Simulation summary

Q: What does DFT-PBEsol give for the (100) surface of Hf2Zn (I4/mmm) (11.2 Å film)?
A: The work function Φ is 3.8 eV.

Q: What does DFT-PBEsol give for bromine incorporated on the oxygen sublattice (3-fold site) in fergusonite GdNbO₄ (1 out of 16)?
A: The substitution energy is 5.0 eV.

Task: estimate the DFT (LDA) result for cadmium incorporated on the copper sublattice in CuNO₃ (R-3c, No. 167) (1 out of 8) (remark: doubtful: it includes the strain energy of another functional's geometry).
Answer: substitution energy -0.4 eV

Task: estimate the DFT-r2SCAN result for a neutral gallium vacancy defect (site 4 of 4) in Ga₂AlP₃ (Pm, No. 6) (24-site supercell) (remark: doubtful: the moment doesn't fit the electron count, so bands are partly filled on this k-mesh).
Answer: calculated largest E_g near the Fermi energy 1.121 eV and calculated ε(lowest unoccupied) − ε(highest occupied) 0.000 eV

Q: What does PET-OMat-S (machine-learned potential) give for Hf₃ZrMn₂GaSb₂ (Amm2, No. 38) (remark: not the ground state; doubtful: the cell and its end members may not have kept one structure)?
A: The excess enthalpy over a mechanical mixture of P-62m Hf₃Zr₃GaSb₂ and P-62m Hf₃Mn₃GaSb₂ is 46.59 meV/atom.

Q: What does DFT-PBEsol give for Fr₂NaAsBr₆ (Fm-3m, No. 225)?
A: The K_0 is 18 GPa.

Task: estimate the r2SCAN+rVV10 result for Ti3Te2 (I4/mmm).
Answer: density of states within about 0.2 eV of the Fermi energy 0.744 states/eV per atom

Q: What does optPBE-vdW give for a neutral molybdenum self-interstitial in MoAs (P3m1, No. 156) (36-atom supercell, As-rich conditions)?
A: The E_form is 6.0 eV.

Q: What does r2SCAN+rVV10 give for mercury incorporated on the cadmium sublattice in wurtz-stannite Ag₂CdGeS₄ (1 out of 4)?
A: The calculated largest E_g near the Fermi energy is 0.938 eV and the calculated ε(lowest unoccupied) − ε(highest occupied) is 0.938 eV.
Experiment gives undoped Ag2CdGeS4 (Pna21) an optical gap of 2.32 eV (at an unstated temperature, by diffuse reflectance spectroscopy).

Task: estimate the DFT-HSE06 result for NaAg₄Cl₅(100) (I4/mmm, No. 139) (thickness t = 5.8 Å) (remark: doubtful: the cells may differ in a second way, such as a distortion that only some of them made, so their differences needn't come from the stated change).
Answer: calculated electronic band gap 2.7 eV

Task: estimate the DFT-r2SCAN result for B19 TiPd (Pmma).
Answer: a 4.566 Å, lattice parameter b 2.774 Å and unit cell dimension c 4.874 Å
As measured, it has a = 4.55 Å (powder, X-ray diffraction, on the paper's own axes).

Task: estimate the rev-vdW-DF2 result for mercury incorporated on the thallium sublattice in TlPdF₃ (Pm-3m, No. 221) (1 out of 8).
Answer: density of states within about 0.4 eV of the Fermi energy 0.315 states/eV per atom

Q: What does r2SCAN+SOC give for ZrMo₂N₃ (P6₃/mcm, No. 193)?
A: The enthalpy of formation is -0.8 eV atom⁻¹.

Task: estimate the DFT-r2SCAN result for a neutral O vacancy (1-fold site) in BaScV2O8 (P-3m1) (36-atom cell, from the pure elements).
Answer: E_form -1.5 eV

Q: What does DFT-PBEsol give for CaBiO₂I (Cmcm, No. 63)?
A: The enthalpy of formation is -1.9 eV atom⁻¹.

Q: What does WC give for barium incorporated on the calcium sublattice in cotunnite-type CaF₂ (1 out of 8) (remark: doubtful: it includes the strain energy of another functional's geometry)?
A: The substitution energy is 0.8 eV.

Q: What does r2SCAN+D3(BJ) give for Sc₂V₂O₇(010) (C2/m, No. 12) (thickness t = 4.4 Å)?
A: The surface energy per unit area is 1.7 J/m^2.

Q: What does DFT-HSE06 give for Nb₃V₃Pt₂(10-10) (R32, No. 155) (thickness t = 10.1 Å)?
A: The work function Φ is 4.0 eV.

Q: What does DFT-PBEsol give for USbTe(100) (P4/nmm, No. 129) (thickness t = 4.2 Å)?
A: The net spin moment is 1.0 μB/atom.

Task: estimate the DFT-r2SCAN result for C substituting for Si (site 7 of 10) in SnGe3Si10 (R3m) (1 in 30).
Answer: density of states within about 0.4 eV of the Fermi energy 0.085 states/eV per atom

Q: What does vdW-DF-cx give for the (11-20) surface of MgSn4Te5 (R-3m) (8.8 Å film)?
A: The electron affinity is 3.8 eV.

Task: estimate the DFT-r2SCAN result for Ti₈Co₅Ir₃ (I4/mmm, No. 139).
Answer: theoretical density 9.274 g/cc, mean nearest-neighbor separation 2.609 Å, a 8.631 Å, unit cell dimension c 6.030 Å, average distance from Ir to its 12 nearest neighbors 2.774 Å and average distance from Co to its 12 nearest neighbors 2.761 Å

Task: estimate the DFT-r2SCAN result for NaCaCoH₆(110) (F-43m, No. 216) (thickness t = 9.8 Å).
Answer: E_vac − E_VBM 4.9 eV

Task: estimate the r2SCAN-L result for a neutral gallium self-interstitial in InGa₄PSb₄ (R3m, No. 160) (30-site supercell).
Answer: density of states within about 0.4 eV of the Fermi energy 0.174 states/eV per atom

Task: estimate the MACE-MPA-0 (machine-learned potential) result for selenium incorporated on the carbon sublattice in tetragonal YC₂ (I4/mmm, No. 139) (1 out of 16).
Answer: substitution energy 1.1 eV

Q: What does DFT-r2SCAN give for vanadium incorporated on the aluminum sublattice in L21 NbRu₂Al (1 out of 8)?
A: The a is 6.159 Å, the average distance from the dopant site to its 8 nearest neighbors is 2.667 Å and the relative change in volume per atom is 0.146 %.

Task: estimate the PET-OMat-S (machine-learned potential) result for ErPd₂Si₂(100) (I4/mmm, No. 139) (thickness t = 4.1 Å).
Answer: surface energy per unit area 1.4 J/m^2

Q: What does DFT-r2SCAN give for a neutral scandium vacancy defect (15-fold site) in Sc₁₀As₃Se₃ (P31m, No. 157) (48-atom cell, μ_i = μ_i(pure element))?
A: The E_form is 1.6 eV.

Task: estimate the DFT-r2SCAN result for a neutral arsenic vacancy defect (next to 1 As, 2 Co and 1 Fe) in FeCoAs₄ (P2/m, No. 10) (24-site supercell) (remark: doubtful: the average over energy may be far from the value at the Fermi level itself, and can even change the other way).
Answer: density of states within about 0.4 eV of the Fermi energy 0.355 states/eV per atom

Task: estimate the DFT-r2SCAN result for RhZn₂Ga (P2₁/m, No. 11).
Answer: shortest interatomic distance 2.424 Å

Q: What does DFT (LDA) give for CdSbO₂Cl(010) (P2₁/m, No. 11) (thickness t = 6.0 Å)?
A: The electron affinity is 3.6 eV.

Q: What does DFT (LDA) give for a (110) film of Sr4Mg3 (about 9 Å thick, with Ca for the outermost Mg)?
A: The density of states within about 0.2 eV of the Fermi energy is 1.064 states/eV per atom.